- K₇As₃ (space group Amm2, orthorhombic): HSE06 formation energy -0.36 eV/atom
- ScCo2Al (space group Fm-3m): r2SCAN density 6.00 g/cm³, energy above competing phases 4 meV/atom, cohesive energy 4.69 eV/atom, states at Fermi level 0.30 per eV per atom
- Ba2SrCl6 (space group Immm): G0W0 with the Bethe-Salpeter equation (from r2SCAN) energy of the lowest direct exciton by G0W0 and the Bethe-Salpeter equation 7.40 eV, calculated binding energy of the exciton that the optical gap counts 0.92 eV
- K2Cu2TiS4 (space group P42/mcm): PBE volume 22.5 Å³/atom
- CaHfO₃ (space group Pnma, orthorhombic): r2SCAN+rVV10 formation energy -3.57 eV/atom [experimental value: formation enthalpy -433 kcal/mol (298 K)]
- Ra₂LaReO₆ (space group Ima2, orthorhombic): HSE06 formation energy -2.44 eV/atom
- Mn5P2Se2 (space group P-4m2): r2SCAN formation energy -0.68 eV/atom
- Ra2ThTiO6 (space group Fm-3m): r2SCANh calculated band gap 4.11 eV
- K₂Ti₂Sb₂O (space group I4/mmm, tetragonal): r2SCAN largest atomic moment 0.57 μB, magnetisation 0.00 T, size of the spin polarisation at Fermi level 0.0 %, lead of parallel spins over the best other order -15 meV per magnetic atom
- ZrBe (space group Cmcm, orthorhombic): PBE volume 16.1 Å³/atom
- calcite-type CrBO₃: r2SCANh calculated least direct gap 4.10 eV, density 4.28 g/cm³
- orthorhombic Mn2B (space group Fddd): PBE shear modulus 177 GPa, Young's modulus 433 GPa
- CsLi₅S₃ (space group P4/mmm, tetragonal): r2SCAN volume 19.3 Å³/atom
- Sc4ZnGa (space group I422): r2SCAN volume 21.6 Å³/atom
- BeFeF₄ (space group Cmcm, orthorhombic): PBE formation energy -2.55 eV/atom
- Sc₂Zr₃Si₄ (space group P2₁/c, monoclinic): r2SCAN density 4.63 g/cm³, energy above competing phases 36 meV/atom, cohesive energy 5.74 eV/atom, states at Fermi level 0.60 per eV per atom
- TaMoN (space group P4/nmm, tetragonal): PBE formation energy -0.76 eV/atom
- Rb₃AuC₄ (space group R3̄m, rhombohedral): r2SCAN calculated gap's slope with the logarithm of the volume 2.42 eV, gap's slope with pressure -132.5 meV per GPa, calculated least direct gap's slope with the logarithm of the volume 1.34 eV
- Li₄NiCuN₂ (space group P6/mmm, hexagonal): r2SCAN density 3.44 g/cm³, energy above competing phases 46 meV/atom, cohesive energy 3.40 eV/atom, states at Fermi level 0.23 per eV per atom
- K₃As₁₁ (space group C2, monoclinic): r2SCAN volume 34.4 Å³/atom [experimental value: K3As11 (Pbcn): volume 30.00 Å³/atom (diffraction)]
- Ta₄VN₅ (space group P6₃/mmc, hexagonal): r2SCAN density 13.45 g/cm³, cohesive energy 7.36 eV/atom, states at Fermi level 0.161 per eV per atom
- ordered Cs₂ZnTe₀.₅S₁.₅ (space group Cm, monoclinic): r2SCAN+rVV10 density 4.34 g/cm³, energy above competing phases 17 meV/atom, cohesive energy 3.04 eV/atom
- GaAlTe₃ (space group Cc, monoclinic): r2SCAN+rVV10 volume 31.6 Å³/atom
- YAc₂GaO₆ (space group R3̄, rhombohedral): HSE06 volume 14.0 Å³/atom
- BaPtO2 (space group Cmcm): HSE06 formation energy -1.70 eV/atom
- Mn₂Ge (space group I4/mmm, tetragonal), double counting: fixed, kelvin: 600: PBEsol+DMFT at 600 K with a fixed double counting, paramagnetic paramagnet's gap by DMFT 0.0 eV, paramagnet's largest lasting local moment along one axis by DMFT 3.3 μB, largest instantaneous local moment along one axis by DMFT 3.48 μB
- La₂AuNBr₂ (space group Ibam, orthorhombic): r2SCAN bulk modulus 41 GPa
- Tl5Nb2S4Br9 (space group Immm): HSE06 calculated band gap 2.62 eV
- (H3O)Cs3(SO4)2·H2O (space group Cm): r2SCAN formation energy -1.59 eV/atom
- AuCu3-type ScGa₃: r2SCAN shear modulus 40 GPa, Young's modulus 103 GPa
- Li₃NbO₄ (space group P4̄3m, cubic): HSE06 calculated band gap 7.03 eV
- Ga₂SnTe₃ (space group R3m, rhombohedral): HSE06 calculated least direct gap 1.02 eV